First-principles data

[DFT-PBEsol] cubic La₂₀Mn₈AgC₁₂Sb₇ (Fm3̄m, #225): ΔH_f = -0.61 eV atom⁻¹
[r2SCAN+U] triclinic FeSc₃O₆ (P1, #1): ΔH_f = -3.36 eV atom⁻¹
[DFT (r2SCAN)] monoclinic Cs₄AuInSn₃ (Cc, #9): ΔH_f = -0.41 eV atom⁻¹
[SCAN] rutile germanium oxide (P4₂/mnm, #136): ΔH_f = -1.80 eV atom⁻¹ [lab value: formation enthalpy = -580.2 kJ/mol (crII, 298.15 K)]
[DFT (r2SCAN)] NdPO4 (P21/c): ΔH_f = -3.27 eV atom⁻¹ [lab value: formation enthalpy = -1965 kJ/mol (monazite, powder, 298.15 K, high temperature drop solution calorimetry)]
[r2SCAN+rVV10] La2Th2Pu (I4/mmm): ΔH_f = 0.03 eV atom⁻¹
[DFT-PBEsol] hexagonal tungsten dinitride (P6̄m2, #187): ΔH_f = -0.48 eV atom⁻¹
[r2SCAN+rVV10] orthorhombic rhodium diselenide (Pnnm, #58): ΔH_f = -0.46 eV atom⁻¹